We ran a Pourbaix diagram (r2SCAN, with tabulated energies of ions and oxides) on Co5Ni2In11 (C2) (pH: 7) and found that its driving force to decompose in water at pH 7 and 1.23 V is 3.72 eV per atom, its share of its atoms other than O and H that dissolve or leave as gas at pH 7 and 1.23 V is 11 % and its volume of the solids with oxygen that it turns into at pH 7 and 1.23 V, over its own is 2.6.
When triclinic Ca1 O6 P2 Ti1 (P-1) is calculated with r2SCAN+U, the formation energy is -2.80 eV/atom.
When CaCrO3 (Pnma) is calculated with DFT-r2SCAN, the density is 4.45 g/cm³, the energy above competing phases is 33 meV/atom and the cohesive energy is 5.50 eV/atom.
When the monoclinic Li2 O9 Tc4(112) surface (C2/c) is calculated with DFT-r2SCAN, the surface energy is 1.38 J/m2.
When orthorhombic Al2 O5 Si1 (Pbam) is calculated with DFT-r2SCAN, the formation energy is -3.05 eV/atom. In experiments on Al2 O5 Si1 (sillimanite, Pnma), the formation enthalpy is -2589.1 kJ/mol.
When trigonal Bi2 Ca1 Cr2 (P-3m1) is calculated with DFT-r2SCAN, the formation energy is -0.20 eV/atom.
When SrIn2WTe6 (P1) is calculated with DFT-r2SCAN, the density is 5.90 g/cm³, the energy above competing phases is 78 meV/atom, the cohesive energy is 3.42 eV/atom and the states at Fermi level is 0.03 per eV per atom.
We ran DFT-r2SCAN on In2HfO5 (P21/c) and found that its formation energy is -2.51 eV/atom.
We ran DFT-r2SCAN on La5YGe4 (P21/m) and found that its formation energy is -0.86 eV/atom.
We ran DFT-r2SCAN on the (131) surface of CoPd5Ge3 (Amm2) and found that its surface energy is 1.24 J/m2.
When HfMo4C5 (P63/mmc) is calculated with DFT-r2SCAN, the magnetic moment is 0.00 μB/atom.
When monoclinic Ba1 Ni1 O4 Y1 (P21/m) is calculated with r2SCAN+U, the density is 6.26 g/cm³, the energy above competing phases is 51 meV/atom and the states at Fermi level is 0.04 per eV per atom.
We ran r2SCAN+rVV10 on monoclinic ordered AgTe0.5S1.5 (Cc) and found that its shear modulus is 12 GPa and its Young's modulus is 32 GPa.
We ran r2SCAN+U on monoclinic Co2 O5 V1 (C2/m) and found that its calculated least direct gap is 0.79 eV.
We ran r2SCAN+U+rVV10 on monoclinic Cr1 Nb1 O5 (P21) and found that its formation energy is -2.26 eV/atom.
We ran DFT-r2SCAN on Fe3Rh2 (R-3m) and found that its shear modulus is 93 GPa and its Young's modulus is 241 GPa.
We ran PET-MAD, harmonic, on a structure that the potential relaxed and DFT didn't on rhombohedral O6 Sn1 Sr2 W1 (R-3) and found that its lowest optical phonon at Γ (negative if imaginary) by a learned potential is 13 cm⁻¹, its highest phonon at Γ without the LO shift by a learned potential is 862 cm⁻¹, its lowest phonon among the waves that double the cell (negative if imaginary) by a learned potential is 6 cm⁻¹, its most imaginary phonon (negative, or 0 if there is none) by a learned potential is 0 cm⁻¹, its top of the phonon spectrum by a learned potential is 862 cm⁻¹ and its mean phonon frequency by a learned potential is 310 cm⁻¹.
We ran DFT-r2SCAN on MgGa6GeAs8 (F-43m) and found that its formation energy is -0.39 eV/atom.
When Ru2Cu4Si (Cm) is calculated with DFT-r2SCAN, the density is 9.48 g/cm³, the energy above competing phases is 50 meV/atom, the cohesive energy is 4.83 eV/atom and the states at Fermi level is 0.50 per eV per atom.
When rhombohedral F6 Sr1 Ti1 (R-3) is calculated with DFT-r2SCAN, the magnetic moment is 0.00 μB/atom.
We ran DFT-r2SCAN on tetragonal Bi1 Cu1 F1 O2 (P4mm) and found that its largest atomic moment is 0.59 μB, its magnetisation is 0.00 T and its lead of parallel spins over the best other order is -71 meV per magnetic atom.
We ran r2SCAN+U on rhombohedral Cr2 O6 Re1 Sr1 (R-3) (remark: the magnetic order is undecided) and found that its magnetic moment is 0.30 μB/atom.
We ran DFT-r2SCAN on orthorhombic Ga5 Ni1 Si1 Sr2 (Cmcm) and found that its volume is 20.0 Å³/atom.
When monoclinic C2 Mn1 N2 S2 (C2/m) is calculated with r2SCAN+rVV10, the bulk modulus is 23 GPa.
We ran DFT-r2SCAN on the (100) surface of LiAgF4 (Pbcm) and found that its ionization potential is 9.29 eV.
When tetragonal Ru16 Si15 Ta1 (P4/mmm) is calculated with DFT-r2SCAN, the density is 9.14 g/cm³, the energy above competing phases is 31 meV/atom, the cohesive energy is 6.21 eV/atom and the states at Fermi level is 0.17 per eV per atom.
When cubic Cr1 Ge1 (P213) is calculated with DFT-r2SCAN, the bulk modulus is 75 GPa.
When orthorhombic Fe5 P3 W1 (Amm2) is calculated with DFT-r2SCAN, the calculated band gap is 0.00 eV.
When cubic C1 Ge1 Mn3 (Pm-3m) is calculated with DFT-r2SCAN, the bulk modulus is 99 GPa.
When cubic Ga1 Ni2 V1 (Fm-3m) is calculated with DFT-r2SCAN, the shear modulus is 49 GPa and the Young's modulus is 136 GPa.
We ran DFT-r2SCAN on triclinic Cl9 V2 W2 (P1) and found that its largest atomic moment is 2.43 μB and its magnetisation is 0.00 T.
When orthorhombic Ge1 Hf2 N4 (Pmma) is calculated with DFT-HSE06, the calculated band gap is 0.00 eV.